DFT (PBE) predicts that Ta5N6 in P63/mcm (+1% uniaxial strain along [11-20], other dimensions held) has a strain-induced change in total energy of 1.699 meV/atom and a longitudinal stress in uniaxial tension (+) or compression (−) of 5.080 GPa.

MS2 predicts that Ge2Bi2STe4 in Cm (remark: doubtful: it includes the strain energy of another functional's geometry) has a formation energy from the elements of -0.06 eV/atom.

PET-OMat-S (machine-learned potential) gives Ti2InTlS6 in Pmm2 (remark: doubtful: it relaxed to a cell whose proportions differ from the given one's by over 8%) a VRH shear modulus G of 8.14 GPa and a Young's modulus E in the Hill approximation of 19.87 GPa.

HSE06@PBE gives a sheet of TeI (-0.75% biaxial strain in its plane) an ionization energy of 5.80 eV.

vdW-DF-cx predicts that MoCo2Si in Fm-3m (on the lattice of CrCo2Si) has a total magnetic moment per atom of 0.27 Bohr magnetons per atom.

HSE06@PBE predicts that HfMoO5 in C2 has a calculated direct band gap of 3.695 eV.

HSE06@PBE gives ordered W0.5Mo0.5O3 in Pmm2 (-0.75% uniaxial strain along [001]) a calculated direct band gap of 2.203 eV.

DFT (PBE) predicts that ZnMg5O6 in P2/m (-1.2% uniaxial strain along [001]) has an atomic volume of 9.6 Å³/atom.

PET-OMat-S (machine-learned potential) gives Mo3CrN4 in C2/m an atomic volume of 9.7 Å³/atom.

DFT (PBE) gives fluorite-type CoSi2 an atomic volume of 12.8 Å³/atom. In experiments on it, the volume is 12.87 Å³/atom (diffraction).

r²SCAN+D3(BJ) gives 2H-GaCuO2 in P63/mmc (+2% biaxial strain in the (0001) plane) a strain-induced change in total energy of 8.082 meV/atom and a mean biaxial stress (tension positive) of 5.801 GPa.

optB88-vdW gives ordered TaReSe0.5Te3.5 in P3m1 an electronic DOS in a window of about ±0.4 eV centered on the Fermi energy of 0.683 states/eV per atom.

revPBE predicts that B2 ZnAu has an atomic volume of 16.4 Å³/atom. As measured, it has a volume of 16.23 Å³/atom (diffraction).

SCAN predicts that MoTiN in I41md (-2.4% uniaxial strain along [100]) has a calculated bandgap of 0.00 eV.

DFT-LDA gives Sn4CuAu3 in C2/m (-3% biaxial strain in the (001) plane) an electronic DOS in a window of about ±0.2 eV centered on the Fermi energy of 0.320 states/eV per atom, a strain-induced change in total energy of 17.14 meV/atom and a mean biaxial stress (tension positive) of -4.371 GPa.

rigid-ion Morse (force field) predicts that Cu2ZnSnO4 in P-3m1 (+0.75% biaxial strain in the (0001) plane) has a strain-induced change in total energy of 1.027 meV/atom and a mean biaxial stress (tension positive) of 1.635 GPa.

WC gives ordered Sn0.125Si0.875C in P3m1 (remark: doubtful: it includes the strain energy of another functional's geometry) a formation energy from the elements of -0.06 eV/atom.

rev-vdW-DF2 predicts that Si has a bulk elastic modulus of 89 GPa. Measurements on Si (Fd-3m) find a bulk modulus of 99 GPa (diamond).

DFT (PBE) gives Al5CuNi2Ru2 in P2/m (+2.4% uniaxial strain along [001], other dimensions held) an electronic DOS in a window of about ±0.2 eV centered on the Fermi energy of 0.351 states/eV per atom.

revTPSS predicts that TiNbC2 in P4/mmm has a calculated bandgap of 0.00 eV.

PET-OMAD-S (machine-learned potential) gives TiMo3C4 in C2/m (-0.5% biaxial strain in the (001) plane) a strain-induced change in total energy of 0.941 meV/atom and a mean biaxial stress (tension positive) of -2.997 GPa.

SCAN gives tetragonal HfSrO3 in I4/mcm a calculated bandgap of 4.64 eV. Measurements on HfSrO3 (cubic perovskite, Pm-3m) find a band gap of 6.1 eV.

MACE-MPA-0+D3(BJ) (machine-learned potential) predicts that LuSi2TaO8 in I-4 has a C44 of 86.72 GPa, a polycrystalline Poisson's ratio ν (Hill average) of 0.298, a polycrystalline longitudinal sound velocity of 7.006 km s⁻¹, a speed of sound (shear waves, polycrystal) of 3.757 km s⁻¹ and a θ_D^el of 583.2 K.

B3PW91 gives Pb2SbI in P3m1 a calculated bandgap of 0.85 eV.

MACE-MPA-0 (machine-learned potential) predicts that ZnHg2SSe2 in Cm has a VRH shear modulus G of 16.04 GPa, a Young's modulus E in the Hill approximation of 43.21 GPa, a polycrystalline Poisson's ratio ν (Hill average) of 0.347, a polycrystalline longitudinal sound velocity of 3.190 km s⁻¹, a speed of sound (shear waves, polycrystal) of 1.545 km s⁻¹ and a θ_D^el of 172.2 K.

EAM (force field) predicts that Fe2PtPd9 in P4/mmm has an atomic volume of 14.2 Å³/atom.

DFT (PBE) predicts that zircon-type VTmO4 (+1% uniaxial strain along [110]) has a largest atomic spin magnetic moment of 1.853 Bohr magnetons, a strain-induced change in total energy of 0.246 meV/atom and a longitudinal stress in uniaxial tension (+) or compression (−) of 0.681 GPa.

PET-OMAD-S (machine-learned potential) gives L12 Ni3Ge (at 2 GPa) (remark: without LO-TO splitting) a highest-frequency Γ mode without LO–TO splitting of 298 cm⁻¹.

r²SCAN+rVV10 gives Al6Se5S in Cm (remark: doubtful) an electron effective mass of 0.45 m0.

rev-vdW-DF2 predicts that AgCuAl2 in P4mm (remark: doubtful) has a mean Fermi speed of 8.948 10⁵ m/s.

PET-OMat-S (machine-learned potential) gives NbTa2N3 in P-3m1 an atomic volume of 11.0 Å³/atom.

PBE0@PBE gives In3GaTe4 in P3m1 a calculated bandgap of 1.25 eV.